| Compound | Space group | System | Theory | Result | experimental value |
|---|---|---|---|---|---|
| Li3MgZn2As3 | Imm2 | - | r2SCANh | V/N 17.9 Å3/atom | - |
| SrLaVO4 | I4mm | - | DFT (r2SCAN) | ΔHf -3.22 eV per atom | - |
| Ti2Nb3Ge3 | Cmcm | - | DFT (r2SCAN) | ΔHf -0.61 eV per atom | - |
| P4O8 (tetraphosphorus octoxide) | C2/c | - | DFT (r2SCAN) | computed minimum vertical gap between the valence and conduction bands 4.85 eV | - |
| olivine-type beryllium aluminum oxide | - | - | DFT (r2SCAN) | V/N 8.1 Å3/atom | volume 8.12 Å³/atom (298 K, diffraction) |
| MoS2 (molybdenum disulphide) | R-3m | - | r2SCAN+rVV10 | net magnetic moment μ 0.00 Bohr magnetons per atom | - |
| Rb2ZnCo2Se4 | P42/nnm | - | DFT (r2SCAN) | V/N 25.9 Å3/atom | - |
| VMn | Pm-3m | double counting: fixed, kelvin: 600 | PBEsol+DMFT at 600 K with a fixed double counting, paramagnetic | paramagnetic DMFT band gap 0.0 eV; DFT+DMFT mass enhancement factor 1.3; Sommerfeld constant per formula unit calculated within DMFT 2.6 mJ/(mol K²); largest persistent on-site moment along one axis in the paramagnetic DMFT solution 0.2 μ_B; max. local √⟨m_z²⟩ (DMFT) 1.98 μ_B | - |
| Mn(BF4)F | Cmc21 | - | r2SCAN+U | V/N 14.8 Å3/atom | - |
| MgTiVB6 | P-6m2 | - | DFT (PBE) | V/N 8.5 Å3/atom | - |
| TcN4Cl2 | I4/mmm | - | r2SCAN+rVV10 | mass per unit volume 3.24 g/cc; decomposition energy (negative if stable) 5 meV/atom; cohesive energy 4.48 eV per atom; density of states at the Fermi energy 0.24 per eV per atom | - |
| BeHF | Aem2 | - | r2SCAN+rVV10 | V/N 9.9 Å3/atom | - |